DFT results

- CoTi2Te4 (C2/m): DFT-r2SCAN mass per unit volume 6.64 g cm⁻³, energy relative to competing phases 71 meV atom⁻¹, E_coh 3.95 eV/atom, density of states at the Fermi energy 0.54 per eV per atom
- BiCuTe2 (Pnma, no. 62), temperature: 600, carriers: electrons, doping: 19: phonons at Γ and the response to a field (r²SCAN+rVV10) static permittivity entered in the AMSET transport calculation 34.9, effective polar optical phonon energy 11 meV
- AlOTi3 (Cmcm, no. 63): DFT-r2SCAN shear modulus of elasticity 88 GPa, tensile modulus 223 GPa
- ClSbSr2 (R-3m, no. 166): DFT-HSE06 calculated energy gap 1.6 eV
- AlRh3Y2 (R-3m, no. 166): r²SCAN, intrinsic part, bands filled at 300 K r²SCAN intrinsic SHC for a spin current polarized along its flow direction 4 ħ/e S/cm, spin Hall conductivity (r2SCAN) 115 ħ/e S/cm
- AsP3Si2Zn2 (C2, no. 5): DFT-r2SCAN mass per unit volume 3.78 g cm⁻³, energy relative to competing phases 4 meV atom⁻¹, E_coh 3.53 eV/atom
- double perovskite Ba2InO6Ta: r²SCAN's bands fitted to HSE06's (with spin-orbit coupling) SOC-included HSE06 gap of the input bands 5.84 eV
- B2C2Er (P4/mbm, no. 127): DFT-r2SCAN V/N 10 A^3/atom; vs experiment: volume = 9.97 Å³/atom (diffraction)